tetragonal ruthenium sesquisilicide in P-4c2 by r2SCAN → volume 13.7 Å³/atom [lab value: volume 13.47 Å³/atom (diffraction)]
Al3CuO6 in R3 by r2SCAN → volume 8.7 Å³/atom
TaNb2Re3 in P-3m1 by r2SCAN → volume 16.2 Å³/atom
Mg4Ti3O10 in P1 by HSE06 → volume 10.9 Å³/atom
KLa2AuO4 in P-3m1 by r2SCAN → volume 18.9 Å³/atom
YWO4 in Cmmm by r2SCAN+U → volume 13.1 Å³/atom
GeNb3S6 in R-3c by r2SCAN+rVV10 → volume 19.5 Å³/atom [lab value: GeNb3S6 (P63/mcm): volume 19.47 Å³/atom (diffraction)]
ZnCuAgSiTe4 in I-4 by HSE06 → volume 28.4 Å³/atom
NiNaSi2O6 in C2/c by r2SCAN → volume 10.1 Å³/atom
Cs8S4H7Se3F in Pm, NM calculation by r2SCAN+rVV10 → volume 27.0 Å³/atom
vanadium pentoxide in P42/mbc by r2SCAN+U → volume 14.7 Å³/atom [lab value: V2O5 (Pmmn): volume 12.65 Å³/atom (diffraction)]
Bi2HgLa in P4/mmm by r2SCAN+rVV10 → volume 29.0 Å³/atom